Computed values

LDA gives PbGe2SiO8 (P2) (remark: doubtful: it includes the strain energy of another functional's geometry) a formation energy of -2.0 eV/atom.
MACE-MPA-0 (machine-learned potential) gives Zn4Ga2O7 (P63/mmc) ([11-20] axis strained uniaxially by -0.75%) an energy relative to the unstrained cell of 0.229 meV/atom and a uniaxial stress, positive in tension of -0.852 GPa.
r²SCAN gives a 2D form of AsI3 an ionization energy of 6.5 eV.
rev-vdW-DF2 predicts that CdCl2-type MnCl2 (R-3m) (on the lattice of CdCl2) has an elastic constant C44 of 4.20 GPa, a largest spin moment on one atom of 4.467 μB and a Poisson's ratio (Hill average) of 0.224.
GFN1-xTB (tight binding) predicts that cubic diamond (C) has a volume of 6 Å³/atom. Measurements on it find a volume of 5.67 Å³/atom (diffraction).
revTPSS predicts that Pb2SSe (P4/mmm) (remark: doubtful: it includes the strain energy of another functional's geometry) has an energy relative to the Amm2 structure of -20.75 meV/atom.
SevenNet-0+D3(BJ) (machine-learned potential) predicts that CaSc2ZrO6 (P4/mmm) has a formation energy of -2.9 eV/atom.
HSE06@PBE predicts that SnPtS4 (P2/m) (-2% biaxial strain parallel to (001)) has a calculated smallest direct gap of 1.554 eV.
PET-OMat-S (machine-learned potential) predicts that ordered SrZr0.5Ti0.5O3 (P4/mmm) (ordered, space group P4/mmm, 67% unlike pairs) has an energy relative to the Fm-3m order of 12.48 meV/atom.
PET-OMAD-S (machine-learned potential) gives Ti2CN (R-3m) (+1% biaxial strain parallel to (0001)) an energy relative to the unstrained cell of 3.103 meV/atom and a mean in-plane stress, positive in tension of 5.087 GPa.
optB88-vdW gives WTaSe2Te2 (P3m1) (P = 4 GPa) a density of states within about 0.2 eV of the Fermi level of 0.512 states/eV per atom.
rSCAN predicts that TiCo (Pm-3m) (remark: not the ground state; doubtful: it includes the strain energy of another functional's geometry) has an energy relative to the P-6m2 structure of -520.1 meV/atom.
r²SCAN+D3(BJ) gives RuS2 (Pnnm) a volume of 15 Å³/atom. Experiment gives RuS2 (Pa-3) a volume of 14.72 Å³/atom (diffraction).
PBE predicts that ZnSiN2 (P-6m2) has a shear modulus (Hill average) of 54.74 GPa, a Young's modulus (Hill average) of 149.0 GPa, an elastic constant C11 of 239.4 GPa, an elastic constant C12 of 187.7 GPa, an elastic constant C13 of 136.2 GPa and an elastic constant C33 of 224.3 GPa.
r²SCAN gives a 2D form of ordered H2Mg0.5Cd0.5O2 (ε_biax = +1% in plane) (remark: doubtful) a hole mass (harmonic mean over directions) of 1.200 m_e.
PW91 gives FePt (R-3m) a density of states within about 0.2 eV of the Fermi level of 0.744 states/eV per atom, a mean Fermi velocity of 4.554 10⁵ m/s, a spin polarisation near the Fermi level of -49.15 % and a largest spin moment on one atom of 2.860 μB. In experiments on FePt (CuAuI type, P4/mmm), the ordered moment is 2.8 μB (for Fe, 300 K, atomically ordered).